Ti2NbCo4Al5 [#6]
functional: rVV10
calculated electronic band gap: 0.00 eV

Ge2In2O5 [#164]
functional: HSE06@PBE
calculated electronic band gap: 1.07 eV

Ti2N2O [Cmc21], -1% uniaxial strain along [100]
functional: PBEsol
calculated electronic band gap: 2.10 eV

LiI [#186]
functional: HSE06@PBE
calculated electronic band gap: 5.25 eV
expt.: LiI (P63mc): optical gap = 6.12 eV (film, exciton spectrum)

SiC [#156]
functional: HSEsol
calculated electronic band gap: 1.38 eV
expt.: SiC (hexagonal, P63mc): band gap = 3.0 eV (300 K)

Ba2SnTiO6 [#225], at 5 GPa
functional: GW (G0W0@PBE)
calculated electronic band gap: 4.80 eV

cubic SrTiO3 [#221]
functional: GW (G0W0@PBE)
calculated electronic band gap: 3.42 eV
expt.: band gap = 3.2 eV (298 K)

Cd5STe4 [R3m]
functional: PBEsol
calculated electronic band gap: 0.26 eV

YScSi2O7 [#5]
functional: GW (G0W0@PBE)
calculated electronic band gap: 7.63 eV

orthorhombic GeS [Pnma], +2.4% biaxial strain in the (100) plane
functional: GW (G0W0@PBE)
calculated electronic band gap: 1.75 eV
expt.: unstrained GeS (Pnma): band gap = 1.6 eV

ordered ZnS0.875Se0.125 [#156], at 10 GPa
functional: HSE06@PBE
calculated electronic band gap: 3.21 eV

Ru3Co [#44]
functional: PBE+rVV10L
calculated electronic band gap: 0.00 eV

ordered Mo0.75W0.25S2 [#44]
functional: PBE0
calculated electronic band gap: 2.13 eV

ordered Ga0.5Al0.5P0.375As0.625 [#6], -0.8% uniaxial strain parallel to [010]
functional: HSE06@PBE
calculated electronic band gap: 1.88 eV

ZnHfO3 [#161]
functional: PBE
calculated electronic band gap: 3.40 eV

Sr2MnS4 [#139], (001) in-plane biaxial strain of +3.6%
functional: revTPSS
calculated electronic band gap: 0.00 eV

Mg3Ag2P2S [#123]
functional: r²SCAN
calculated electronic band gap: 0.00 eV

NiAs-type MoN [#194], -1.5% uniaxial strain parallel to [1-100]
functional: LDA
calculated electronic band gap: 0.00 eV
expt.: unstrained MoN (hexagonal, ordered, P63mc): band gap = 0 eV (a metal, no gap)

ordered PbTi0.5Zr0.5O3 [#107]
functional: HSE06
calculated electronic band gap: 3.42 eV

PdNiAu2Sn4 [#164]
functional: vdW-DF-C09
calculated electronic band gap: 0.00 eV

TiO2 [P42/mnm], on the lattice of HfO2
functional: rSCAN
calculated electronic band gap: 1.85 eV
expt.: unstrained TiO2 (rutile, P42/mnm): band gap = 3.0 eV

CdSnO3 [R32], -3% biaxial strain in the (11-20) plane
functional: PBE
calculated electronic band gap: 0.53 eV
expt.: unstrained CdSnO3 (perovskite): band gap = 3.0 eV

In3GaO6 [R3]
functional: optB88-vdW
calculated electronic band gap: 1.53 eV

AlS [#186]
functional: PBEsol+D3(BJ)
calculated electronic band gap: 1.31 eV

Sc2GaN3 [P-3m1], +1% biaxial strain in the (0001) plane
functional: HSE06
calculated electronic band gap: 1.87 eV

RbKAl2Cl8 [Cmmm]
functional: HSE06+D3(BJ)
calculated electronic band gap: 5.10 eV

ordered Sn0.375Si0.125Ge0.5 [#156], (11-20) in-plane biaxial strain of -3.6%
functional: PBE0
remark: doubtful: the step to a band edge, which was taken from another method's bands, may not hold here
calculated electronic band gap: 0.00 eV

Ni2MnFe [#123]
functional: PBE
calculated electronic band gap: 0.00 eV

GeTiO4 [P-3m1]
functional: PBE
calculated electronic band gap: 2.91 eV

monoclinic Ag2CO3, -1.6% uniaxial strain parallel to [010]
functional: GW (G0W0@PBE)
calculated electronic band gap: 1.78 eV
expt.: unstrained Ag2CO3 (monoclinic, P21/m): band gap = 2.5 eV

HfSiO4 [Cmmm]
functional: vdW-DF
calculated electronic band gap: 1.89 eV
expt.: HfSiO4 (amorphous): band gap = 6.0 eV

ordered Cd0.5Hg0.5Se [#115]
functional: PBE0
calculated electronic band gap: 1.18 eV